Calculated properties

## In1 Na2 (I4/mcm)
PBEsol+D3(BJ) results
mean atomic volume: 29 Å³/atom

## Se1 Zn1
PBE+D3(BJ) results
mean atomic volume: 23 Å³/atom
experiment: volume = 22.76 Å³/atom (diffraction)

## breithauptite (NiSb)
DFT-PBEsol results
mean atomic volume: 17 Å³/atom
experiment: volume = 17.28 Å³/atom (diffraction)

## L10 PtZn
PET-MAD-S 1.6 (machine-learned potential) results
elastic constant C44: 94.91 GPa
Voigt-Reuss-Hill Poisson ratio ν_VRH: 0.338
aggregate compressional wave velocity VP: 4.170 km/s
transverse wave speed cT in a polycrystalline solid: 2.062 km/s
Debye temperature ΘD from the average sound velocity: 284.9 K

## stishovite (SiO₂) (P4₂/mnm), uniaxial strain ε = +2% along [100]
RPBE+D3 results
strain energy: 2.732 meV/atom
uniaxial stress (+ tensile, − compressive): 5.782 GPa

## MoAl2 (P4/mmm)
DFT-PBE results
mean atomic volume: 19 Å³/atom

## ordered ZnS₀.₅Se₀.₅ (P4̄m2), ε_biax = +4.5% in the (001) plane
PET-OMAD-S (machine-learned potential) results
mean atomic volume: 21 Å³/atom

## KCuO2 (C2/m)
DFT-PBEsol results
remark: doubtful
theoretical minimum direct energy gap: 1.170 eV